Calculated properties

Calculations on carbon incorporated on the nitrogen sublattice (CN) in ZrBaN2 (I-42d) (with 25% carbon) with HSE yield a calculated widest DOS gap near the Fermi level EF of 1.073 eV, a calculated occupied-unoccupied gap of 0.485 eV, a total magnetic moment per cell of 1 μ_B and a largest local magnetic moment (spin contribution) of 0.339 μ_B. As measured, undoped ZrBaN2 (P4/nmm) has a band gap of 1.97 eV (polycrystal, optical absorption edge).

With HSE, we obtain for hydrogen incorporated on the oxygen sublattice (HO) (next to 1 Fe and 1 Hf) in HfFe2PbO6 (Amm2) (with 16.7% hydrogen) (remark: not the ground state; doubtful: two programs disagree under PBEsol) a calculated widest DOS gap near the Fermi level EF of 2.409 eV.

Calculations on a neutral lead-on-strontium antisite (PbSr) in PbSr4O5 (I4) (30-atom host supercell) with DD-r²SCANH yield a calculated widest DOS gap near the Fermi level EF of 4.432 eV and a calculated occupied-unoccupied gap of 4.432 eV.

Calculations on ruthenium incorporated on the silicon sublattice (RuSi) in Bi2Si3O9 (P63/m) (site fraction 1/6) with DD-RSH-CAM yield a calculated widest DOS gap near the Fermi level EF of 5.289 eV and a calculated occupied-unoccupied gap of 5.289 eV.

Calculations on a neutral rubidium vacancy (VRb) in CdMgRb2F6 (Fm-3m) (30-atom host supercell) with DD-RSH-CAM (remark: doubtful: the run may have ended in a false, metastable or unconverged electronic or spin state) yield a calculated widest DOS gap near the Fermi level EF of 8.714 eV, a calculated occupied-unoccupied gap of 0.000 eV and a largest local magnetic moment (spin contribution) of 0.131 μ_B.

With HSE, we obtain for a neutral oxygen vacancy (VO) (site 4 of 4) in HFeO2 (P1) (32-atom host supercell) a calculated widest DOS gap near the Fermi level EF of 3.395 eV, a calculated occupied-unoccupied gap of 3.395 eV, a total magnetic moment per cell of 0.000 μ_B and a largest local magnetic moment (spin contribution) of 4.124 μ_B.

Calculations on Pb substituting for Nb in LiNbO2 (P63/mmc) (1 in 8) with AM05 (remark: doubtful: the moment doesn't fit the electron count, so bands are partly filled on this k-mesh) yield a calculated widest DOS gap near the Fermi level EF of 0.501 eV and a calculated occupied-unoccupied gap of 0.000 eV.

With HSE, we obtain for cubic perovskite SnBaO3 a calculated widest DOS gap near the Fermi level EF of 2.607 eV and a calculated occupied-unoccupied gap of 2.607 eV. As measured, SnBaO3 (Pm-3m) has a band gap of 3.1 eV (perovskite).

Calculations on Sn2Zn3CdO8 (R-3m) with WC (remark: doubtful) yield a calculated widest DOS gap near the Fermi level EF of 0.613 eV.

With CAM-B3LYP, we obtain for a neutral Tl vacancy in Na2TlInS4 (P2/m) (32-atom cell) (remark: doubtful) a calculated widest DOS gap near the Fermi level EF of 3.052 eV and a calculated occupied-unoccupied gap of 3.052 eV.

With PBE0-1/3, we obtain for Bi substituting for Cu in stannite Cu2CdSnS4 (I-42m) (1 in 8) a calculated widest DOS gap near the Fermi level EF of 1.891 eV and a calculated occupied-unoccupied gap of 1.891 eV. In experiments on undoped Cu2CdSnS4 (tetragonal, I-42m), the band gap is 1.4 eV.

With HSE, we obtain for a neutral gallium-on-aluminum antisite (GaAl) (site 1 of 2) in Al2Ga6P3As5 (Pm) (32-atom host supercell) a calculated widest DOS gap near the Fermi level EF of 1.906 eV and a calculated occupied-unoccupied gap of 1.906 eV.